Computed values

Q: What does DFT (LDA) give for ilmenite sodium bismuthate?
A: The calculated lowest direct bandgap is 1.271 eV.

Task: estimate the PBE+D3(BJ) result for ordered Ge0.5Sn0.5O in No. 11 (at p = 9 GPa).
Answer: mass density 6.760 g/cc, mean distance to the closest neighbouring atom 2.020 Å and avg. NN distance at the Ge site (4 neighbors) 2.035 Å

Task: estimate the rev-vdW-DF2 result for Sn3CdO4 in No. 12 (under biaxial strain of +1.2% in the (001) plane).
Answer: cell volume per atom 17 Å3/atom

Q: What does PET-MAD-S 1.6+D3(BJ) (machine-learned potential) give for Y4As2Se3 in No. 187?
A: The ΔHf is -1.7 eV per atom.

Task: estimate the DFT-r2SCAN result for PbCd5S2Se4 in Cm (+0.75% uniaxial strain along [010]).
Answer: me* 0.22 m_e

Task: estimate the rSCAN result for Hf3Al3C5 in No. 194 (under biaxial strain of +2% in the (0001) plane).
Answer: electronic DOS in a window of about ±0.4 eV centered on the Fermi energy 0.080 states/eV per atom

Q: What does rev-vdW-DF2 give for WMo3SeTe7 in Pm (+1.6% biaxial strain in the (001) plane)?
A: The electronic DOS in a window of about ±0.4 eV centered on the Fermi energy is 0.374 states/eV per atom and the average in-plane stress (tensile positive) is 2.237 GPa.

Q: What does DFT-PBEsol give for YGaN2 in No. 8?
A: The me* is 0.23 m_e.

Q: What does SCAN give for ZrNbN2 in No. 74?
A: The electronic DOS in a window of about ±0.4 eV centered on the Fermi energy is 0.385 states/eV per atom.

Task: estimate the rev-vdW-DF2 result for ordered Sn0.125Ge0.875Se in No. 8.
Answer: ΔHf -0.3 eV per atom

In the lab, BiTeCl (P63mc) shows an electron mass of 0.2 m_e (doped, in the basal plane, Shubnikov-de Haas oscillations).
Q: What does DFT (LDA) give for bismuth tellurochloride (BiTeCl) in No. 186?
A: The me* is 0.18 m_e.

Task: estimate the DFT-PBE result for Co2Pt3Al5 in No. 65.
Answer: electronic DOS in a window of about ±0.2 eV centered on the Fermi energy 0.421 states/eV per atom, spin polarization near EF -8.05 % and maximum local spin moment 0.806 μ_B

Q: What does DFT-PBE give for In2AsSb in P3m1 (+2% biaxial strain in the (0001) plane)?
A: The lattice parameter a is 4.616 Å, the lattice parameter c is 7.377 Å, the mass density is 5.201 g/cc, the mean distance to the closest neighbouring atom is 2.754 Å, the d_min(In–first shell) is 2.694 Å and the longest center-to-vertex distance in the In coordination polyhedron is 2.884 Å.

Task: estimate the DFT-r2SCAN result for AlB2-type VB2 in P6/mmm (+1.6% uniaxial strain along [1-100]) (remark: without LO-TO splitting).
Answer: highest-frequency Γ mode without LO–TO splitting 917 1/cm

Task: estimate the PET-OMat-S (machine-learned potential) result for CuAu-type MgIn (under biaxial strain of -1% in the (110) plane) (remark: doubtful: it relaxed to a cell whose proportions differ from the given one's by over 8%).
Answer: energy relative to the unstrained structure 0.925 meV atom⁻¹ and average in-plane stress (tensile positive) -0.644 GPa

When unstrained SnPbS2 (Pnma) is measured, the optical gap is 1.05 eV.
Task: estimate the PBE0 result for SnPbS2 in No. 129 (fixed SnPbSe2 cell).
Answer: calculated energy gap 1.6 eV

Task: estimate the DFT-HSE06 result for In2GaAlAs4 in No. 25.
Answer: calculated energy gap 1.1 eV

Task: estimate the PBE+D3(BJ) result for TaWSe4 in No. 187.
Answer: electronic DOS in a window of about ±0.2 eV centered on the Fermi energy 0.415 states/eV per atom

Task: estimate the DFT-r2SCAN result for InGaTeSe in P2/m (+0.8% uniaxial strain along [001]).
Answer: calculated energy gap 0.0 eV

Task: estimate the DFT-PBEsol result for ordered Hf0.4Ti0.6N in No. 166 ((0001) in-plane biaxial strain of +2%, no out-of-plane cell relaxation).
Answer: calculated energy gap 0.0 eV

Q: What does PBE+D3(BJ) give for ordered Ga0.5Al0.5P in No. 160 (fixed GaAlAs2 cell) (remark: without LO-TO splitting)?
A: The highest-frequency Γ mode without LO–TO splitting is 381 1/cm.

Task: estimate the DFT-PBEsol result for a 2D slab of In6Se5S (uniaxial strain of -1% parallel to the shortest primitive vector) (remark: doubtful).
Answer: electron affinity 4.4 eV

Experiment gives unstrained In2O3 (Ia-3) an electron mass of 0.3 m_e (density-of-states).
Q: What does DFT-PBE give for corundum-type In2O3 in R-3c (-2.4% biaxial strain in the (0001) plane)?
A: The me* is 0.17 m_e.

Q: What does PET-OMat-S (machine-learned potential) give for NbTi3Si4 in Pmmm?
A: The cell volume per atom is 15 Å3/atom.